Computed values

PBEsol predicts that Ga<sub>5</sub>N<sub>2</sub>As<sub>3</sub> (space group No. 5) (-3% (100) biaxial strain) has a computed direct band gap of 0.479 eV.

r2SCAN gives MgGeSi<sub>2</sub>N<sub>4</sub> (space group No. 82) (remark: doubtful: the gap is so narrow that the bands may be crossed or inverted) a computed direct band gap of 1.307 eV.

PBE0@PBE predicts that GeSi<sub>4</sub>C<sub>5</sub> (space group No. 156) (at the lattice parameters of SnSi<sub>4</sub>C<sub>5</sub>) has a computed direct band gap of 4.508 eV.

PBE predicts that anatase hafnium oxide has a computed direct band gap of 4.568 eV. Experimentally, HfO2 (phase not stated) has a smallest direct gap of 5.9 eV.

HSEsol gives Hf<sub>2</sub>LaKO<sub>6</sub> (space group No. 225) a computed direct band gap of 4.549 eV.

non-SCC DFTB+LJ (tight binding) gives hexagonal boron nitride (+1.5% (0001) biaxial strain) a computed direct band gap of 3.368 eV. As measured, BN (hexagonal layered, P63/mmc) has a smallest direct gap of 6.36 eV (film, 300 K, photocurrent excitation spectroscopy).

WC gives BiAgKCsBr<sub>6</sub> (space group No. 216) a computed direct band gap of 2.220 eV.

PBEsol0 predicts that PZT 50/50 (space group No. 99) (remark: doubtful: the step to a band edge, which was taken from another method's bands, may not hold here) has a computed direct band gap of 4.761 eV.

r2SCANh predicts that cubic barium titanate (space group No. 221) (uniaxial strain ε = +2% along [111]) has a computed direct band gap of 2.862 eV. When unstrained BaTiO3 (Pm-3m) is measured, the band gap is 3.41 eV (thermal gap from high-temperature equilibrium conductivity (above 600 C), conductivity minimum vs PO2).

PBEsol gives Al<sub>2</sub>In<sub>4</sub>P<sub>3</sub>Sb<sub>2</sub>As (space group No. 8) (at the lattice parameters of In<sub>4</sub>Ga<sub>2</sub>P<sub>3</sub>Sb<sub>2</sub>As) a computed direct band gap of 0.229 eV.

HSE06 gives B<sub>2</sub>Al<sub>5</sub>As<sub>5</sub>Sb<sub>2</sub> (space group No. 160) a computed direct band gap of 1.510 eV.

GW (G₀W₀@PBE) predicts that lithium iodide (space group No. 225) (P = 1 GPa) has a computed direct band gap of 6.198 eV. Measurements on LiI (rock salt, Fm-3m) at ambient pressure find a band gap of 6.1 eV (mostly low-temperature values).

HSE06@PBE predicts that SnGe2O6 (space group C2/c) has a computed direct band gap of 4.173 eV.

PBE predicts that TiHfSn<sub>2</sub>O<sub>6</sub> (space group No. 107) (at the lattice parameters of Pb<sub>2</sub>HfTiO<sub>6</sub>) has a computed direct band gap of 1.972 eV.

GW (G₀W₀@PBE) predicts that Li2TaNbSe6 (space group R3) has a computed direct band gap of 0.850 eV.

PBEsol gives NaAs (space group No. 19) (P = 2 GPa) (remark: doubtful: the cell may not be fully relaxed) a computed direct band gap of 0.655 eV.